{"compound": "Ga3In3As5Sb", "space_group": "P3m1", "system": "P substitutional on As (site 1 of 5), sublattice concentration 1/20", "method": "hybrid DFT (HSE06)", "calculated energy of the lowest unoccupied state relative to the highest occupied state [eV]": 0.000}
{"compound": "ordered Mg0.5Zn0.5O", "space_group": "R-3m", "method": "DFT-PBE", "calculated band gap [eV]": 2.68, "measured": "Mg0.5Zn0.5O (alloy): band gap 4.5 eV (film, metastable solid solution)"}
{"compound": "D03 NiFe3", "method": "DFT-PBEsol", "V/N [Å^3/atom]": 11.1}
{"compound": "Ti3SeS2", "space_group": "Cm", "method": "DFT (r2SCAN)", "remark": "doubtful", "density of states N(E) averaged over approximately E_F ± 0.2 eV [states/eV per atom]": 0.161}
{"compound": "ordered HgSe0.5Te0.5", "space_group": "R3m", "system": "neutral Te vacancy, supercell size: 28 atoms, reference: pure elements", "method": "DFT-PBEsol", "defect formation energy [eV]": 1.40}
{"compound": "cubic tungsten trioxide", "system": "N substitutional on O, sublattice concentration 1/24", "method": "LAK", "total spin magnetic moment of the cell [μ_B]": 1, "maximum site-projected spin moment [μ_B]": 0.568}
{"compound": "mercury phosphide HgP4", "space_group": "P2_1/c", "system": "(010)-oriented surface, 7.8 Å thick", "method": "DFT-PBEsol", "ionization potential [eV]": 4.85}
{"compound": "Al2B4PN5", "space_group": "C222", "method": "DFT (r2SCAN)", "formation energy [eV/atom]": -0.87}
{"compound": "cadmium metastannate", "space_group": "C2/m", "system": "Zn substitutional on Cd, sublattice concentration 1/6", "method": "DFT-PBE", "calculated largest gap near E_F [eV]": 0.921, "calculated energy of the lowest unoccupied state relative to the highest occupied state [eV]": 0.921, "measured": "undoped CdSnO3 (Pnma): optical gap 3.0 eV (at an unstated temperature)"}
{"compound": "silicon", "space_group": "Cmcm", "system": "neutral monovacancy (site 2 of 2), biaxially strained by +1% in the (11-20) plane, cell of 32 atoms", "method": "hybrid DFT (HSE06)", "calculated largest gap near E_F [eV]": 1.217, "calculated energy of the lowest unoccupied state relative to the highest occupied state [eV]": 1.217, "measured": "undoped Si (Fd-3m): band gap 1.09 eV (300 K, thermal gap)"}
{"compound": "indium gallium aluminum phosphide In2GaAl3P6", "space_group": "Cm", "method": "DFT-PBEsol", "V/N [Å^3/atom]": 21.9}
{"compound": "titanium iron cobalt oxide Ti2FeCoO6", "space_group": "R3", "method": "DFT-PBE", "mass density [g/cm3]": 4.875, "mean nearest-neighbour (NN) spacing [Å]": 1.922, "a-axis lattice constant [Å]": 5.059, "c-axis lattice parameter [Å]": 14.13, "Fe–neighbour distance averaged over the 6 closest atoms [Å]": 2.097, "Co–neighbour distance averaged over the 6 closest atoms [Å]": 2.111}